Calculated properties

- Ta3Ir (Pm-3n, cubic): BEEF-vdW density of electronic states g(E) within roughly 0.2 eV on either side of the Fermi level 0.396 states/eV per atom, Hill-averaged shear modulus GH 126.1 GPa, E_VRH 322.4 GPa, C11 494.6 GPa, C12 116.4 GPa, C44 95.63 GPa
- RbAlSbH (P3m1, trigonal): r²SCAN mean atomic volume 26.8 Å³ per atom
- TiAg2 (Cmcm, orthorhombic), keeping the TiCu2 lattice: PBEsol (remark: doubtful) bulk resistivity at room temperature 25.5 uOhm cm
- trigonal barium disilicide, biaxially strained by +1.5% in the (0001) plane: HSEsol mean atomic volume 25.2 Å³ per atom; vs experimental value: unstrained BaSi2 (P-3m1): volume 25.20 Å³/atom (diffraction)
- CsLiHfBr4Cl2 (C2): r²SCAN (remark: doubtful) electron band mass 3.05 m_e
- Ir3PtSi4 (P4/mmm, tetragonal): WC density of electronic states g(E) within roughly 0.2 eV on either side of the Fermi level 0.538 states/eV per atom
- GaB3As2BiSb (Cm, monoclinic): PET-OMat-S (machine-learned potential) mean atomic volume 19.4 Å³ per atom
- B11 TiAg: EAM (force field) mean atomic volume 17.7 Å³ per atom; vs experimental value: TiAg (P4/mmm): volume 17.17 Å³/atom (diffraction)
- Sr2ZrPdO6 (Fm-3m, cubic): r²SCAN ΔEf -2.62 eV per atom
- Mo2PtPd3 (Pmm2, orthorhombic): PBEsol mean atomic volume 14.6 Å³ per atom
- NbPd (P4/mmm, tetragonal): LDA mean atomic volume 15.6 Å³ per atom
- Au3TlTiS4 (P-43m, cubic): PBEsol electron band mass 0.37 m_e
- BeHgS2 (P-4m2, tetragonal): PBEsol on HSE06 bands + SOC (remark: doubtful) hole mobility in the ab plane at 300 K 26.18 cm2/V·s, 300 K hole mobility along the crystallographic c axis 37.68 cm2/V·s, μh along the stress axis at 300 K 37.68 cm2/V·s, average hole mobility perpendicular to the stress at 300 K 26.18 cm2/V·s
- Ti6PtSn (Pm-3, cubic): LDA (remark: doubtful: it includes the strain energy of another functional's geometry) ΔEf -0.51 eV per atom
- Cu2AgVTe4 (P-42m, tetragonal): LDA (remark: doubtful: the cell and its end members may not have kept one structure) ΔH_mix relative to Cu3VTe4 (P-43m) and Ag3VTe4 (P-43m) -5.005 meV atom⁻¹
- K2ZnF4 (I4/mmm): PET-MAD-S 1.6 (machine-learned potential) mean atomic volume 15.3 Å³ per atom; vs experimental value: volume 15.42 Å³/atom (diffraction)
- ordered Al2S2Te0.5Se0.5 (Imm2, orthorhombic): SOGGA average ε∞ 5.217, directionally averaged long-wavelength refractive index 2.284
- BaSrAgBi (F-43m, cubic), keeping the BaCaAgBi lattice: PBEsol density of electronic states g(E) within roughly 0.2 eV on either side of the Fermi level 0.068 states/eV per atom
- L10 NbIr, biaxially strained by -1.6% in the (110) plane: PET-OMAD-S (machine-learned potential) E_strain 7.528 meV atom⁻¹, mean in-plane normal stress in the tension-positive convention -5.256 GPa
- rhombohedral indium monoselenide, uniaxial strain ∥ [1-100]: -3%: r2SCAN+D3(BJ) computed lowest direct bandgap 1.012 eV; vs experimental value: unstrained InSe (rhombohedral, R3m): smallest direct gap 1.35 eV
- TaTi2Al4 (I4/mmm, tetragonal): PBEsol lowest zone-centre optic mode frequency (negative when imaginary) 94.59 1/cm, basal-plane resistivity due to electron-phonon scattering at 300 K 62.01 uOhm cm, phonon-limited electrical resistivity ρc at 300 K 21.00 uOhm cm, electron-phonon coupling strength λ 0.315, electron MFP at 300 K 5.164 nm
- HfO2 (C2/m): HSE06 (remark: doubtful: it includes the strain energy of another functional's geometry) ΔEf -3.58 eV per atom; vs experimental value: HfO2 (monoclinic, P21/c): formation enthalpy -1113 kJ/mol (298 K)
- HfZr2SnC4 (P3m1, trigonal): PBEsol bulk modulus 150 GPa
- BeCd5S4Se2 (Cm, monoclinic): r²SCAN mass density 4.857 g/cm³, average nearest-neighbour interatomic distance 2.434 Å, lattice parameter a 15.24 Å, unit-cell edge length b 4.056 Å, c-axis lattice parameter 9.835 Å, angle β between the conventional lattice vectors a and c 105.4 °
- CdGaSbSe (R3m, rhombohedral): r²SCAN direction-averaged hole mass mh (harmonic mean) 0.097 m_e
- ZrIn2Ga (I4/mmm): HSEsol lowest zone-centre optic mode frequency (negative when imaginary) 92.38 1/cm
- LiScTe2 (P-3m1): PBEsol lowest zone-centre optic mode frequency (negative when imaginary) 97.67 1/cm
- RhGaS (Pmn21, orthorhombic), uniaxial strain ∥ [010]: -2%: rMS-RPBEl E_strain 4.102 meV atom⁻¹, axial stress under uniaxial loading (tensile positive) -3.838 GPa
- CaTlInBr4 (Cm, monoclinic): r²SCAN direction-averaged hole mass mh (harmonic mean) 1.772 m_e, highest zone-center phonon frequency of the computed cell 203.1 1/cm, ΔH_mix relative to CaTl2Br4 (C2/m) and CaIn2Br4 (C2/m) 2.486 meV atom⁻¹
- alpha-tungsten hexachloride, at a pressure of 8 GPa: PET-OMAD-S+D3(BJ) (machine-learned potential) lowest zone-centre optic mode frequency (negative when imaginary) 114.4 1/cm
- Si6GeC5 (P31m), +1.5% shear strain between [1-100] and [0001]: B1WC computed band gap 2.33 eV
- TiVS2Se2 (P-3m1): r2SCAN+D3(BJ)+SOC density of electronic states g(E) within roughly 0.2 eV on either side of the Fermi level 0.340 states/eV per atom, maximum local spin moment 1.276 μ_B, magnitude of the largest atomic orbital magnetic moment 0.022 μ_B